{"formula": "TiTe2", "sg": "P63mc", "xc": "r2SCAN+rVV10", "volume per atom [Å³ per atom]": 27.8, "experiment": "TiTe2 (P-3m1): volume 26.76 Å³/atom (diffraction)"}
{"formula": "RbK2LaBr6", "sg": "R3", "case": "biaxially strained by -0.5% in the (0001) plane", "xc": "LDA", "volume per atom [Å³ per atom]": 37.3}